Computed values

With SCAN, we obtain for Rh2ZnIn in P4/mmm (+1% biaxial strain in the (110) plane) a computed energy band gap of 0.00 eV.
With MS0, we obtain for calcium lead iodide (CaPb2I6) in C2/m (remark: doubtful: it includes the strain energy of another functional's geometry) a formation energy from the elements of -1.12 eV atom⁻¹.
Calculations on PbCd2Se2S in Cm with PBEsol yield an ε∞ (isotropic average) of 7.330 and a directionally averaged long-wavelength refractive index of 2.707.
With optB88-vdW, we obtain for SnGeSe4 in C2/m ((100) plane strained biaxially by -0.75%) an average volume per atom of 25.6 A^3/atom.
With PBEsol+DMFT, we obtain for Mg4MnSe2Te3 in Imm2 (remark: not the ground state) a largest persistent d-electron local moment in the paramagnet of 4.822 μ_B and an instantaneous d-shell moment (maximum over sites) of 4.841 μ_B.
With HSE06, we obtain for MgCd2HgSe4 in I-42m (-1.2% biaxial strain in the (001) plane) an average volume per atom of 28.2 A^3/atom.
With LAK, we obtain for Sr2OS in R-3m an average volume per atom of 22.5 A^3/atom.
Calculations on rubidium potassium zinc phosphide (RbKZn2P2) in P-3m1 with r2SCAN yield a frequency of the lowest Γ-point optical mode (negative values denote imaginary frequencies) of 58.02 cm⁻¹.
Calculations on Al5As4Sb in I-4m2 (uniaxially strained by +0.5% along [001]) with PBEsol yield an average volume per atom of 24.2 A^3/atom.
Calculations on LaBiGa2O6 in Imm2 with r2SCAN yield a crystallographic density Dx of 8.231 g cm⁻³, a mean NN distance of 2.041 angstrom, a unit cell dimension a of 5.484 angstrom, a b of 7.695 angstrom, a unit-cell parameter c of 5.577 angstrom and an average nearest-neighbor distance at the 6-coordinate Ga site of 1.983 angstrom.
Calculations on francium palladium hydride (Fr2PdH6) in Fm-3m with optB86b-vdW yield an incompressibility of 14 GPa.
Calculations on scandium tantalum oxide (ScTaO4) in Cmmm with MACE-MPA-0 (machine-learned potential) (remark: without LO-TO splitting) yield a top zone-centre optical mode of 774 cm⁻¹.
Calculations on yttrium gold germanide (YAuGe) in P63mc with RPA@r2SCAN (remark: doubtful: it includes the strain energy of another functional's geometry) yield a formation energy from the elements of -0.88 eV atom⁻¹.
With HSE06, we obtain for platinum lead bismuth oxide (PtPbBiO6) in P312 ((0001) plane strained biaxially by -1.2%) a computed energy band gap of 0.00 eV.
With PBEsol, we obtain for the Cs-K-Al-Pb compound CsKAl2Pb2 in P4mm an incompressibility of 15 GPa.
Calculations on yttrium iron phosphide (YFe2P2) in I4/mmm (lattice fixed to that of YRu2P2) with r2SCAN (remark: without LO-TO splitting) yield a top zone-centre optical mode of 345 cm⁻¹.
Calculations on barium lead strontium oxide (Ba2PbSrO4) in Cmmm with optB88-vdW (remark: doubtful: the cell and its end members may not have kept one structure) yield a ΔE_mix vs. Cmmm Ba3SrO4 and Cmmm Pb3SrO4 of -10.96 meV per atom.
Calculations on Al5P2As2Sb in R3m with HSE06 yield a computed energy band gap of 0.91 eV.
With HSE06, we obtain for potassium aluminum indium telluride (K2AlInTe4) in I-42m an incompressibility of 18 GPa.
Calculations on lead mercury sulfide (Pb3HgS4) in P4/mmm with vdW-DF yield an incompressibility of 47 GPa.
Calculations on Ba2Sc2Ag2S4TeSe in Amm2 with PBEsol yield a formation energy from the elements of -1.44 eV atom⁻¹.
Calculations on AgGaCl3Br in P1 (uniaxially strained by +1% along [100]) with PBEsol yield a computed lowest direct bandgap of 3.056 eV.
Calculations on Y2AsN in P4/mmm (at 2.5 GPa) with vdW-DF3-opt2 yield a frequency of the lowest Γ-point optical mode (negative values denote imaginary frequencies) of -160.6 cm⁻¹.
With r2SCAN+SOC, we obtain for SnSi4Ge2C in Pm an average volume per atom of 19.5 A^3/atom.
With LDA, we obtain for InB5P3Sb3 in P3m1 an average volume per atom of 16.3 A^3/atom.
Calculations on copper oxide (CuO) in P42/mmc (lattice fixed to that of AgO) with vdW-DF (remark: without LO-TO splitting) yield a top zone-centre optical mode of 302 cm⁻¹. As measured, unstrained CuO (monoclinic tenorite, C2/c) has a highest zone-centre phonon of 633.5 cm⁻¹ (powder, in situ Raman).
Calculations on gallium aluminum nitride (GaAl4N5) in I-4 (at 5 GPa) with PBEsol yield an average volume per atom of 10.4 A^3/atom.
Calculations on the Ag-Zn-Al compound Ag4Zn2Al in I4/mmm with MACE-MPA-0 (machine-learned potential) (remark: doubtful: it relaxed to a cell whose proportions differ from the given one's by over 8%) yield a formation energy from the elements of 0.00 eV atom⁻¹.
Calculations on Ca3GaO in Pm-3m (-0.8% biaxial strain in the (001) plane) with LDA (remark: doubtful) yield a frequency of the lowest Γ-point optical mode (negative values denote imaginary frequencies) of 113.6 cm⁻¹.
Calculations on silver copper indium telluride (AgCuIn2Te4) in I-42m with r2SCAN+D3(BJ) (remark: doubtful: the gap is so narrow that the bands may be inverted) yield a hole conductivity effective mass (directional harmonic mean) of 0.113 m_e.
With DD-RSH-CAM, we obtain for Na2CuPS4 in I-4 (lattice fixed to that of Ag2CuPS4) a computed lowest direct bandgap of 4.620 eV.
With PBEsol, we obtain for RuPdO2 in R-3m a frequency of the lowest Γ-point optical mode (negative values denote imaginary frequencies) of 123.4 cm⁻¹.